Compound; Space group; System; Method; Remark; Result; measured
Ca-La-Al compound CaLa₃Al₈; P3m1, #156; -; GGA-PBEsol; -; calculated band gap 0.00 eV; -
Ca2Zn4Si3Ge; Amm2; -; r²SCAN; -; volume 18.2 Å³/atom; -
Ge₄S₃Se₃Te₂; P3m1, #156; fixed Sn₄S₃Se₃Te₂ cell; r2SCAN+rVV10; -; calculated band gap 0.00 eV; -
KSrCO3F; P-6m2; -; GGA-PBEsol; -; volume 15.9 Å³/atom; volume = 16.07 Å³/atom (293 K, diffraction)
cadmium zinc telluride CdZnTe₂; Pmc2₁, #26; sheared by +3% between the [100] and [001] axes; GGA-PBEsol; -; "energy relative to the unstrained cell 1.282 meV/atom; shear stress 0.443 GPa"; -
GaPSe₄; P-42c, #112; -; PET-OMat-S+D3(BJ) (machine-learned potential); doubtful: it relaxed to a cell whose proportions differ from the given one's by over 8%; lowest optical phonon at the zone centre (negative if imaginary) 55.50 cm⁻¹; -
ScBrI₂; C2/m, #12; -; LDA; -; formation energy -1.79 eV/atom; -
SnSi7C8; R3m; -; mTASK; -; hole mass (harmonic mean over directions) 0.548 m_e; -
lithium lanthanum tin oxide LiLaSn₂O₆; R3, #146; -; SevenNet-0+D3(BJ) (machine-learned potential); -; "shear modulus (Hill average) 58.91 GPa; Young's modulus (Hill average) 153.5 GPa; elastic constant C11 215.7 GPa; elastic constant C12 94.94 GPa; elastic constant C13 89.20 GPa; elastic constant C33 190.4 GPa"; -
indium aluminum phosphide InAl₃P₄; Pmm2, #25; -; HSE; -; volume 21.6 Å³/atom; -
cesium barium manganese bromide Cs₂BaMnBr₆; P-3m1, #164; -; LDA; doubtful: it includes the strain energy of another functional's geometry; formation energy -1.75 eV/atom; -
YNi3ZnAl; P2/m; -; BLYP; -; density of states within about 0.2 eV of the Fermi level 0.693 states/eV per atom; -
Ni-Cu-Ga compound NiCu₃Ga₂; P-3m1, #164; -; GGA-PBEsol; without LO-TO splitting; highest zone-center phonon frequency 272 cm-1; -
Li3TaSe2Te2; Cmm2; +0.75% uniaxial strain along [010]; r²SCAN; -; "lowest optical phonon at the zone centre (negative if imaginary) 40.69 cm⁻¹; mean electronic relative permittivity 3.636; long-wavelength refractive index (mean over directions) 1.907"; -
KRbTlI3; C2/c; -; GGA-PBEsol; -; "shear modulus (Hill average) 5.92 GPa; Young's modulus (Hill average) 15.48 GPa; highest zone-centre vibration of the computed cell 114.2 cm⁻¹; energy of mixing from K2TlI3 and Rb2TlI3 in the Immm structure 0.901 meV/atom; Poisson's ratio (Hill average) 0.307; longitudinal speed of sound in a polycrystal 2.183 km/s"; -
nickel monoboride; Pnma, #62; -; GGA-PBEsol; -; phonon-limited resistivity at 300 K 14.9 μΩ cm; NiB (Cmcm): resistivity = 50 μΩ cm (295 K)